Computed values

## L10 NiPd in P4/mmm
DFT (r2SCAN) results
remark: doubtful
volume: 13 Å^3/atom

## BaRu in P63/mmc
PET-OMAD-S (machine-learned potential) results
volume: 29 Å^3/atom

## MgTi2Zr in P4mm
PET-MAD-S 1.6 (machine-learned potential) results
volume: 20 Å^3/atom

## BeZnSnPbP4 in I-4
hybrid DFT (HSE06) results
volume: 22 Å^3/atom

## LuCuSn in P63mc
DFT-PBEsol results
volume: 20 Å^3/atom

## AgInS2 in P-4m2
DFT-PBEsol results
volume: 24 Å^3/atom
measured: AgInS2 (R-3m): volume = 19.76 Å³/atom (diffraction)

## Cu2Ir in Cmcm
DFT (LDA) results
volume: 12 Å^3/atom

## CsK2Na2H5 in C2/m
DFT (LDA) results
remark: doubtful: it relaxed to a cell whose proportions differ from the given one's by over 8%
volume: 18 Å^3/atom